Computed values

Formula, Space group, Theory, Remark, Magnetic moment [μ_B/atom], measured
Fe1 O4 Sr1, I41/amd, DFT (PBE), -, 0.0, -
Ni1 S4 Ti2, Pm, r2SCAN meta-GGA, -, 0.0, -
Fe1 Ni1 P1, P4/nmm, r²SCAN+rVV10, -, 0.0, -
Li3 Nb1 O4, P-3m1, r2SCAN meta-GGA, -, 0.0, -
Cu1 Na1 Se2 Sn1, P63mc, HSE06 hybrid DFT, -, 0.0, -
Ba1 Fe1 N1, P4/nmm, r²SCAN+rVV10, -, 0.0, -
Co2 O10 Sr7, Imm2, r2SCAN meta-GGA, the magnetic order is undecided, 0.2, -
ZnAl2Te4, C2/m, r²SCAN+rVV10, -, 0.0, -
La1 Os2 P2, I4/mmm, DFT (PBE), -, 0.0, -
Ru2 Si1 Te4, Fd-3m, r2SCAN meta-GGA, -, 0.0, -
GaTaO4, I41md, r2SCAN meta-GGA, -, 0.0, -
Cs2 F2 O2 Pb1, I4/mmm, r²SCAN+rVV10, -, 0.0, -
I4 Pd1 Pt1, C2/c, r²SCAN+rVV10, -, 0.0, -
KMg2AlTe4, I-42m, r²SCAN+rVV10, -, 0.0, -
Co1 F6 Na1 Ni1, Cm, r²SCAN+U, -, 0.2, -
Br4 Co1 K2, P21/m, r²SCAN+rVV10, -, 0.0, -
Al3 Fe1 O6, Pc, r²SCAN+U, -, 0.0, -
RhZrNb2S6, P6322, r2SCAN meta-GGA, -, 0.0, -
perovskite LaRhO3, -, r2SCAN meta-GGA, -, 0.0, -
Be2 Zr1, Imma, r2SCAN meta-GGA, -, 0.0, -
Zr2WCo3, R-3m, r2SCAN meta-GGA, -, 0.0, -
spinel MgFe2O4, -, r²SCAN+U, -, 0.0, "saturation moment per atom = 0.157 μB (spinel, extrapolated to 0 K)"
calcite-type VBO3, -, r²SCAN+U+rVV10, -, 0.4, "saturation moment per atom = 0.362 μB (single crystal, static magnetisation)"
Rb3(OH)3·2H2O, Pm, r2SCAN meta-GGA, -, 0.0, -
B2 O3, Cm, HSE06 hybrid DFT, -, 0.0, -
Hf1 K2 S3, Fddd, r2SCAN meta-GGA, -, 0.0, -
B2 C1 Ti1 V2, Pmmn, r2SCAN meta-GGA, -, 0.0, -
Gd1 Sc1 Si1, I4/mmm, DFT (PBE), -, 2.6, -
As1 Na1 Rh1, P213, r2SCAN meta-GGA, -, 0.0, -
I2 Pt1, P-1, r²SCAN+rVV10, -, 0.0, -
Ag2 Cl4 Hg1, P21/m, r2SCAN meta-GGA, -, 0.0, -
Li1 Sb2 Sm1, I4/mmm, r2SCAN meta-GGA, 4f moments left out, 0.0, -